| Formula | Space group | Case | measured | Method | Remark | Result |
|---|---|---|---|---|---|---|
| trigonal Pb3Zn3S4Te2 | No. 156 | - | - | hybrid DFT (HSE06) | - | volume 29.2 Å^3/atom |
| triclinic MnAu2Ag6 | No. 2 | uniaxial strain ∥ [100]: +2% | - | DFT (PBEsol) | - | longest Au–X distance (X = first-shell neighbor) 2.915 angstrom; avg. transverse strain ε_T -0.793 % |
| rhombohedral La3TeO3 | No. 148 | - | - | SevenNet-l3i5 (machine-learned potential) | - | softest optical mode frequency at q = 0 (negative if unstable) 81.06 cm⁻¹ |
| orthorhombic Fe5Co6In | No. 71 | +1.6% (001) biaxial strain | - | DFT (PBEsol) | - | lattice parameter along the a axis 4.081 angstrom; b-axis length 5.844 angstrom; unit cell dimension c 11.91 angstrom; density ρ 8.741 g cm⁻³; mean distance to the closest neighbouring atom 2.407 angstrom; shortest Fe–X distance (X in the first shell) 2.369 angstrom |
| monoclinic C6Br3Cl3 | No. 15 | - | - | r2SCAN+D3(BJ) | - | density ρ 2.817 g cm⁻³; mean distance to the closest neighbouring atom 1.596 angstrom; lattice parameter along the a axis 10.62 angstrom; b-axis length 14.57 angstrom; unit cell dimension c 7.804 angstrom; lattice angle β of the conventional cell 125.3 deg |
| tetragonal Pd2CuSn | No. 123 | 4 GPa | - | DFT (r2SCAN) | - | average DOS within approximately ±0.2 eV of the Fermi level 0.379 states/eV per atom; avg. Fermi velocity v_F 7.236 10⁵ m/s |
| Mo2SSe3 | Cm | - | - | HSE06+D3 | - | density ρ 6.562 g cm⁻³; mean distance to the closest neighbouring atom 2.466 angstrom |
| triclinic C12H12Br2Cl2CuN2 | No. 2 | (001) plane strained biaxially by +3%, remaining dimensions unchanged | - | DFT (LDA) | - | maximum local spin moment 0.438 μ_B |
| rhombohedral TlFeF6 | No. 148 | - | - | DFT (r2SCAN) | doubtful | unit cell dimension c 14.38 angstrom |
| Co4PtFe4 | I4/mmm | - | - | MACE-MPA-0 (machine-learned potential) | - | volume 12.2 Å^3/atom |
| RbAgHgS2 | I-4m2 | - | - | DFT (r2SCAN) | - | heat of formation -0.56 eV atom⁻¹ |
| hexagonal KZnP | No. 187 | - | KZnP (P63/mmc): volume = 24.48 Å³/atom (diffraction) | r2SCAN+D3(BJ)+SOC | - | volume 23.7 Å^3/atom |
| orthorhombic ZrCoSi | No. 62 | -1.2% (010) biaxial strain | - | hybrid DFT (HSE06) | - | average DOS within approximately ±0.4 eV of the Fermi level 0.463 states/eV per atom; E(ε) − E(0) 4.496 meV atom⁻¹; direction-averaged in-plane stress σ_ip (positive for tension) -4.277 GPa |
| monoclinic Sc4Mn2Fe2Si3Ge | No. 6 | - | - | PBEsol+DMFT | - | largest persistent d-electron local moment in the paramagnet 2.757 μ_B; largest instantaneous d-shell moment m_inst 3.135 μ_B |
| cubic YC | No. 216 | - | - | RPA@r2SCAN | - | relative energy E_rel (reference: Cmcm structure) 438.9 meV atom⁻¹ |
| orthorhombic InSbO4 | No. 65 | fixed BiSbO4 cell | - | HSE12s | - | computed energy band gap 1.40 eV |
| trigonal Li2Ta2SeTe3 | No. 156 | - | - | TASK | - | m_e* 0.39 m0 |
| tetragonal Lu2Mn2O3Se2 | No. 139 | - | - | PET-OMat-S (machine-learned potential) | not the ground state | bulk modulus 83 GPa |
| tetragonal CdZnGeSe4 | No. 82 | -1.5% (001) biaxial strain | - | DFT (PBEsol) | - | E(ε) − E(0) 3.003 meV atom⁻¹; direction-averaged in-plane stress σ_ip (positive for tension) -1.238 GPa |
| IrN2 | P21/c | -1.5% biaxial strain in the (100) plane | - | hybrid DFT (HSE06) | doubtful: two programs disagree under PBEsol | E(ε) − E(0) 13.67 meV atom⁻¹ |
| trigonal Hf3S5Te | No. 157 | - | - | rev-vdW-DF2 | - | harmonic average of the effective mass of holes over crystal directions 0.359 m0; G_Hill 23.18 GPa; VRH-averaged elastic modulus E 56.12 GPa; elastic modulus C11 124.4 GPa; elastic modulus C12 23.11 GPa |
| tetragonal CoPt4Ni2Cu | No. 99 | - | - | DFT (r2SCAN) | - | average DOS within approximately ±0.2 eV of the Fermi level 0.827 states/eV per atom; electron spin polarization in an energy window around E_F -59.17 %; G_Hill 94.43 GPa; VRH-averaged elastic modulus E 248.6 GPa; elastic modulus C11 386.5 GPa; elastic modulus C12 129.8 GPa |
| orthorhombic Ge2TiSiO8 | No. 47 | - | - | DFT (PBEsol) | - | harmonic average of the effective mass of holes over crystal directions 1.520 m0; G_Hill 137.3 GPa; VRH-averaged elastic modulus E 347.9 GPa; Poisson's ratio (Hill) 0.266; longitudinal sound speed in the polycrystalline material 9.140 km s⁻¹ |
| orthorhombic IrCuAl2 | No. 67 | 3 GPa | - | MN15-L | - | average DOS within approximately ±0.2 eV of the Fermi level 0.074 states/eV per atom |
| rhombohedral LaTlSe2 | No. 166 | - | - | DFT (r2SCAN) | - | computed min. direct gap 2.616 eV |
| TaMnPd6 | P4/mmm | at 5 GPa | - | DFT (PBEsol) | - | average DOS within approximately ±0.2 eV of the Fermi level 0.321 states/eV per atom; electron spin polarization in an energy window around E_F 29.49 %; maximum local spin moment 3.912 μ_B; magneto-crystalline anisotropy energy per atom (positive values indicate an easy axis) 0.002 meV atom⁻¹; MCA energy density (+ easy axis, − easy plane) 0.022 MJ/m³; local orbital moment on the most magnetic species 0.019 μ_B |
| rhombohedral Pt3Ni5 | No. 160 | ISPIN = 1 | - | rMS-RPBEl | doubtful: it includes the strain energy of another functional's geometry | ΔE relative to the ferromagnetic (FM) start 134.2 meV per Ni atom |
| tetragonal Pb4CdSe5 | No. 139 | - | - | DFT (PBEsol) | - | median energy of optical excitations 2.383 eV |
| Ag | Fm-3m | +1.5% biaxial strain in the (110) plane | unstrained Ag (Fm-3m): density = 10.5 g/cm³ (pure) | DFT (r2SCAN) | - | density ρ 10.20 g cm⁻³; mean distance to the closest neighbouring atom 2.863 angstrom; shortest Ag–X distance (X in the first shell) 2.863 angstrom; longest Ag–X distance (X = first-shell neighbor) 2.946 angstrom; strain perpendicular to the (110) plane -1.371 % |
| CaTi2O4-type MgAl2O4 | - | +2.4% (001) biaxial strain | - | hybrid DFT (HSE06) | - | computed energy band gap 6.60 eV |
| monoclinic Te3Se4 | No. 12 | 4.5 GPa | - | rev-vdW-DF2 | doubtful: it relaxed to a cell whose proportions differ from the given one's by over 8% | average DOS within approximately ±0.2 eV of the Fermi level 0.444 states/eV per atom |
| orthorhombic Ti2BN | No. 63 | uniaxial strain ∥ [010]: +1.5% | - | DFT (r2SCAN) | - | longest Ti–X distance (X = first-shell neighbor) 2.170 angstrom; avg. transverse strain ε_T -0.376 % |